Computed values

BaMgAu2Sn (space group I-4m2) by SevenNet-0 (machine-learned potential) → elastic modulus C44 16.04 GPa, isotropic Poisson ratio (VRH) 0.383, longitudinal sound speed in the polycrystalline material 2.835 km/s, transverse elastic wave velocity in the polycrystal 1.237 km/s, Debye temperature from elastic constants 139.6 K
orthorhombic HfO8Ru2Ti (space group Cmmm) by DFT (PBEsol) → Debye temperature from elastic constants 531.9 K
monoclinic Lu4S4SeTe (space group C2/m) by MACE-MPA-0+D3(BJ) (machine-learned potential) → shear modulus (VRH average) 30.99 GPa, E_VRH 76.54 GPa, ω_max(Γ) of the simulation cell 321.6 cm^-1, isotropic Poisson ratio (VRH) 0.235, longitudinal sound speed in the polycrystalline material 3.638 km/s, transverse elastic wave velocity in the polycrystal 2.142 km/s
tetragonal Al2Ga2In3N7 (space group I-4m2) by DFT-LDA → calculated minimum direct energy gap 0.807 eV
FeCoAl2 (space group Fm-3m), at 10 GPa by r2SCAN meta-GGA → calculated band gap 0.00 eV
hexagonal Ni2SbSn (space group P-6m2), +2.4% (0001) biaxial strain, out-of-plane dimension fixed by r2SCAN meta-GGA → basal-plane ρλ 8.219 10⁻¹⁶ Ω m², ρ0λ along c 18.00 10⁻¹⁶ Ω m², energy relative to the unstrained structure 16.50 meV atom⁻¹, average of the two in-plane principal stresses (tension taken as positive) 6.203 GPa
monoclinic CN3Nb4 (space group Pm) by MACE-MPA-0 (machine-learned potential) → bulk modulus B0 245 GPa
Cd7STe6 (space group R-3m) by r2SCAN meta-GGA → enthalpy of formation -0.42 eV/atom
Mg2PN3 (space group Cmc21), +2% biaxial strain in the (100) plane by DD-RSH-CAM → calculated band gap 5.81 eV [observed: unstrained Mg2PN3 (Cmc21): band gap = 5.3 eV (powder, N K-edge X-ray emission and absorption spectroscopy)]
tetragonal MoNb4 (space group I4/m), +1% (001) biaxial strain, out-of-plane dimension fixed by HSE06 hybrid DFT → calculated band gap 0.00 eV
Ta2TiAlN2 (space group P4/nmm) by DFT (PBEsol) → bulk modulus B0 199 GPa
KRbPdH2 (space group Cmcm) by DFT (PBEsol) → average volume per atom 21.5 Å³/atom